DFT results

[r2SCAN] YIn2Cu3O6 [C2/m] (remark: doubtful): harmonic average of the effective mass of holes over crystal directions = 3.376 mₑ
[r2SCAN] VNi2Si3 [P-4m2]: average volume per atom = 13.2 Å^3/atom
[PBEsol] PtRb2Te2 [Immm]: calculated Eg^dir = 1.322 eV
[HSE06] ZnRu2V [P4/mmm], [110] axis strained uniaxially by -0.5%: wavenumber of the lowest-lying optical phonon at the Brillouin zone centre (negative if imaginary) = 93.58 cm⁻¹
[HSE06+D3] As4SeS3Br4 [Cm] (remark: doubtful: the cell and its end members may not have kept one structure): excess enthalpy over a mechanical mixture of P21/m AsSeBr and P21/m AsSBr = -12.42 meV per atom
[LDA] RuMo [P4/nmm]: average volume per atom = 14.5 Å^3/atom
[r2SCAN] Hf2CSe MAX phase: E_form = -1.34 eV atom⁻¹
[N12] ordered La2Se1.5S1.5 [Pmc21]: electron effective mass = 0.54 mₑ
[PET-OMat-S (machine-learned potential)] Zr2CrN [P-3m1]: bulk modulus = 107 GPa
[PBEsol] MoNb [Fd-3m]: intrinsic resistivity at 300 K = 4.8 uOhm cm
[PET-OMat-S (machine-learned potential)] GaY2P [C2/m]: average volume per atom = 24.4 Å^3/atom
[TASK] MgZn3O4 [P-43m], at 6 GPa: calculated energy gap = 2.87 eV; vs lab value: Mg0.25Zn0.75O (alloy, wurtzite, P63mc): band gap 3.8 eV (film, 300 K, optical absorption)
[WC] Sr2SiF8 [C2/m], [001] axis strained uniaxially by +3%: E_strained − E_unstrained = 3.562 meV per atom, uniaxial stress (tension positive) = 2.995 GPa
[RPA@r2SCAN] La2MgSiO6 [I4/m]: E_form = -3.45 eV atom⁻¹
[PBEsol] Zn2ZrAl [Amm2]: average volume per atom = 16.6 Å^3/atom
[optPBE-vdW] GaLu2 [I4/mmm] (remark: without LO-TO splitting): highest phonon wavenumber at q = 0 (without LO–TO splitting) = 142 cm⁻¹